Calculated properties

We ran r²SCAN+rVV10 on the (110) surface plane of TiFeCoSn intermetallic in F-43m (4.2 Å film) (remark: doubtful) and found that its average DOS within approximately ±0.2 eV of the Fermi level is 0.824 states/eV per atom, its electron spin polarization in an energy window around EF is -32.28 % and its largest single-site spin moment (m_max) is 2.709 μB.
We ran r2SCAN on the (010) surface plane of palladium bismuth arsenide Pd₄BiAs₃ in Imm2 (18.0 Å film) and found that its average DOS within approximately ±0.2 eV of the Fermi level is 0.493 states/eV per atom.
We ran PBEsol on Nb₂Mo intermetallic in I4/mmm and found that its average DOS within approximately ±0.2 eV of the Fermi level is 0.884 states/eV per atom and its average electron speed at the Fermi level is 5.510 10⁵ m/s.
We ran LDA on the (100) surface of TaIr2Ga in I4/mmm (8.0 Å film) (remark: doubtful) and found that its average DOS within approximately ±0.2 eV of the Fermi level is 0.647 states/eV per atom.
When the (11-20) surface of YCu3P2 in P-3m1 (7.9 Å film) is calculated with optPBE-vdW, the average DOS within approximately ±0.2 eV of the Fermi level is 0.119 states/eV per atom.
We ran PBEsol on the (110) surface plane of BaSrPdAg intermetallic in F-43m (10.8 Å film) (remark: doubtful) and found that its average DOS within approximately ±0.2 eV of the Fermi level is 0.673 states/eV per atom.
We ran r²SCAN+rVV10 on Zr₄MnRh₃ intermetallic in P4/mmm and found that its average DOS within approximately ±0.2 eV of the Fermi level is 0.703 states/eV per atom.
When a (100) surface slab of HfPd₂Au₆ intermetallic (about 12 Å thick (on the ordered crystal's own axes), with Hg for the outermost Au) is calculated with r2SCAN, the average DOS within approximately ±0.2 eV of the Fermi level is 0.351 states/eV per atom.
When the (110) surface plane of MoW₂Ge₃Si₃ in I4mm (6.9 Å film) is calculated with HSE06, the average DOS within approximately ±0.2 eV of the Fermi level is 0.512 states/eV per atom.
When the (010) surface plane of tantalum titanium carbide Ta₄TiC₅ in Immm (6.6 Å film) is calculated with r2SCAN (remark: doubtful), the average DOS within approximately ±0.2 eV of the Fermi level is 0.347 states/eV per atom.
We ran r²SCAN+D3(BJ) on the (110) surface plane of vanadium hafnium tantalum carbide VHfTaC₃ in I4mm (4.4 Å film) and found that its average DOS within approximately ±0.2 eV of the Fermi level is 0.438 states/eV per atom.
When the (101) surface plane of MoRh₃Zn₂ intermetallic in P4/mmm (8.2 Å film) is calculated with r2SCAN, the average DOS within approximately ±0.2 eV of the Fermi level is 0.712 states/eV per atom.
When Sc₂FeAg intermetallic in P4/mmm is calculated with PBEsol, the average DOS within approximately ±0.2 eV of the Fermi level is 0.538 states/eV per atom and the average electron speed at the Fermi level is 4.422 10⁵ m/s.
We ran rVV10 on an ultrathin sheet of ZrHfSeTe₃ in Cm (1 layer) and found that its average DOS within approximately ±0.2 eV of the Fermi level is 0.231 states/eV per atom.
When a (101) surface slab of VCr₄Al intermetallic (about 8 Å thick, with W for the outermost Cr) is calculated with PBEsol, the average DOS within approximately ±0.2 eV of the Fermi level is 0.864 states/eV per atom.
We ran r²SCAN+rVV10 on the (110) surface plane of Ti₂CrRh intermetallic in P4/mmm (8.5 Å film) and found that its average DOS within approximately ±0.2 eV of the Fermi level is 0.802 states/eV per atom, its electron spin polarization in an energy window around EF is -54.91 % and its largest single-site spin moment (m_max) is 3.190 μB.
We ran HSE03 on the (001) surface plane of Ti₂Au intermetallic in I4/mmm (22.3 Å film) and found that its average DOS within approximately ±0.2 eV of the Fermi level is 0.860 states/eV per atom.
When nickel monosilicide (NiSi) in P4/mmm is calculated with PBEsol, the average DOS within approximately ±0.2 eV of the Fermi level is 0.437 states/eV per atom and the average electron speed at the Fermi level is 4.545 10⁵ m/s.
When the (101) surface plane of La₂PdGa₁₀ intermetallic in I4/mmm (12.9 Å film) is calculated with PBEsol, the average DOS within approximately ±0.2 eV of the Fermi level is 0.337 states/eV per atom.
When the (10-10) surface plane of TaIrRh intermetallic in P6₃/mmc (11.4 Å film) is calculated with HSE06, the average DOS within approximately ±0.2 eV of the Fermi level is 0.468 states/eV per atom.
When UNI in P4/nmm is calculated with LDA+U (remark: doubtful), the average DOS within approximately ±0.2 eV of the Fermi level is 0.350 states/eV per atom and the electron spin polarization in an energy window around EF is 100 %.
We ran optB86b-vdW on the ytterbium manganese germanide YbMn₂Ge₂ in I4/mmm (remark: 4f moments left out) and found that its average DOS within approximately ±0.2 eV of the Fermi level is 0.633 states/eV per atom, its electron spin polarization in an energy window around EF is -20.43 % and its largest single-site spin moment (m_max) is 2.046 μB. Experiment gives it an ordered moment of 3.03 μB (powder, for Mn, 10 K, neutron diffraction).
When an ultrathin sheet of scandium hafnium telluride ScHfTe₄ in P2/m (3 layers) is calculated with r2SCAN, the average DOS within approximately ±0.2 eV of the Fermi level is 0.346 states/eV per atom.
When the (11-20) surface plane of Nb₄InC₂Bi in P-6m2 (6.5 Å film) is calculated with PBEsol, the average DOS within approximately ±0.2 eV of the Fermi level is 0.689 states/eV per atom.